Simulation summary

compound  space group  case  theory  remark  result  lab value
TaNbCN  Cm  (010) surface, 9.0 Å film  LDA  doubtful: it includes the strain energy of another functional's geometry  surface energy 3.13 J/m²  -
η2-AlCu  C2/m  neutral Cu monovacancy (V_Cu) (site 3 of 3), Cu-rich limit, 30-atom supercell  PBEsol  -  formation energy 0.87 eV  -
wurtzite silicon carbide(10-10) surface  -  hydrogen-terminated film, 13.4 Å thick  LDA  -  electron affinity 2.36 eV  -
InAl3O6  R3  -  PBEsol  -  hole mass (harmonic mean over directions) 2.257 m_e  -
In3GaTeSe3  P3m1  -  PBE+D3(BJ)  -  lattice constant a 4.034 Å; lattice constant c 16.55 Å; density 5.542 g/cm³; mean distance to the nearest neighbour 2.645 Å; mean distance from Ga to its 4 nearest neighbours 2.573 Å  -
TaWO4(010) surface  Cmmm  10.7-Å-thick slab  LDA  doubtful: it includes the strain energy of another functional's geometry  surface energy 1.77 J/m²  -
CuGaPCl  R3m  (11-20) surface, 5.8 Å film  PBE  -  theoretical smallest direct gap 1.349 eV  -
Mg10AlIn3  Cm  -  PET-MAD-S 1.6 (machine-learned potential)  -  formation energy -0.10 eV per atom  -
GeSiO4  P2_1  neutral O monovacancy (V_O) (site 4 of 4), supercell of 24 atoms  LDA  -  mean outward shift of the defect site's first shell of neighbours -0.273 Å; largest shift of a host atom 0.481 Å  -
ditantalum silicide (Ta2Si)  I4/mcm  (101) surface, 3.9-Å-thick slab  PBEsol  -  surface energy 2.71 J/m²  -
β-Sn3N4  P63/m  (0001) surface, 3.5 Å film  HSE06  -  theoretical smallest direct gap 2.338 eV  bulk Sn3N4 (Fd-3m): band gap = 1.6 eV (powder, soft X-ray absorption and emission spectroscopy)
Sr3CrN3  P63/m  -  PW91  -  density of states within about 0.4 eV of the Fermi level 0.282 states/eV per atom  -